First-principles data

We ran GGA-PBEsol on alpha-V₂O₅ and found that its volume is 12.7 Å³/atom. When V2O5 (Pmmn) is measured, the volume is 12.65 Å³/atom (diffraction). When Ca₃MgCu₂ (#123) (+1% biaxial strain in the (100) plane) is calculated with r2SCAN meta-GGA, the volume is 25.4 Å³/atom. When RhPt₂Al₂ (#12) is calculated with HSE06 hybrid DFT, the volume is 14.9 Å³/atom. When ordered Si₀.₅Ge₀.₅ (#187) (at 6 GPa) is calculated with M06-SX, the volume is 19.7 Å³/atom. When zincblende HgTe is calculated with r2SCAN meta-GGA, the volume is 35.6 Å³/atom. Experiment gives it a volume of 33.50 Å³/atom (diffraction). When PdGa7 (Fm-3m) is calculated with PET-OMAD-S (machine-learned potential), the volume is 16.7 Å³/atom. We ran GGA-PBEsol on Hg2MnZnS2Se2 (Cm) (remark: not the ground state) and found that its volume is 24.0 Å³/atom. We ran HSE06 hybrid DFT on LaPdCu₂ (#160) and found that its volume is 19.8 Å³/atom. When Cs₂CdBr (#63) is calculated with PET-MAD-S 1.6 (machine-learned potential), the volume is 51.4 Å³/atom. We ran BEEF-vdW on Ba₂LaAu (#123) and found that its volume is 41.2 Å³/atom. We ran revTPSS on LiAgB₂Te₄ (#82) and found that its volume is 23.4 Å³/atom. When TaSe₂H (#160) is calculated with DFT-LDA, the volume is 16.0 Å³/atom. When ordered MoIn₀.₅Ga₀.₅O₃ (#6) is calculated with HSE12s, the volume is 13.1 Å³/atom. We ran GGA-PBEsol on rocksalt SnAs (#225) (at 4 GPa) and found that its volume is 22.2 Å³/atom. We ran MACE-MPA-0 (machine-learned potential) on Cs₂Pd₂PtSe₄ (#69) (-0.75% biaxial strain in the (010) plane) and found that its volume is 30.3 Å³/atom. When PbWO₃ (#221) is calculated with AM05, the volume is 12.6 Å³/atom. When Zr2GaSb3 (P-4m2) is calculated with PET-OMAD-S (machine-learned potential), the volume is 21.9 Å³/atom. We ran r2SCAN+SOC on Ag₄Sc (#87) and found that its volume is 17.7 Å³/atom. In the lab, Ag4Sc (I4/m) shows a volume of 17.58 Å³/atom (diffraction). We ran GGA-PBEsol on CdLa₃O (#221) and found that its volume is 25.1 Å³/atom. We ran DFT-LDA on Sc₂Se₃ (#11) and found that its volume is 22.8 Å³/atom. We ran GGA-PBEsol on ZrPd (#63) and found that its volume is 18.5 Å³/atom. We ran GGA-PBEsol on LiRuF₆ (#149) (+2.4% biaxial strain in the (0001) plane) and found that its volume is 12.6 Å³/atom. We ran HSE06+D3(BJ) on TiSn₂S₅Se (#156) and found that its volume is 20.9 Å³/atom. When Cs₂SrSnTe₄ (#121) is calculated with GGA-PBEsol, the volume is 40.5 Å³/atom.